Calculated properties

MnCdTe2 (space group R3m), at 1 GPa by DFT (LDA) (remark: not the ground state) => net magnetization 1.25 μ_B/atom
cobalt zinc oxide (CoZnO2) (space group P3m1, no. 156), -2.4% (0001) biaxial strain by DFT-PBEsol => net magnetization 0.72 μ_B/atom
vanadium platinum sulfide (VPtS4) (space group P2/m, no. 10), external pressure of 1 GPa by DFT-HSE06 => net magnetization 0.18 μ_B/atom
potassium iron fluoride (KFe2F6) (space group C2/c, no. 15) by PBE+U => net magnetization 0.00 μ_B/atom
Y-Ni compound YNi5 (space group P6/mmm, no. 191) by DFT-PBEsol => net magnetization 0.24 μ_B/atom
pyrochlore Y2Mn2O7, +0.75% (001) biaxial strain by SCAN => net magnetization 0.55 μ_B/atom; vs measured: unstrained Y2Mn2O7 (Fd-3m): saturation moment per atom 0.4818 μB (powder, 5 K, magnetization versus field)
Mn3Ni3SbP2 (space group P-6, no. 174) by DFT-PBEsol => net magnetization 0.80 μ_B/atom
rutile NiF2 (space group P42/mnm, no. 136), +1.6% (001) biaxial strain by optB86b-vdW => net magnetization 0.00 μ_B/atom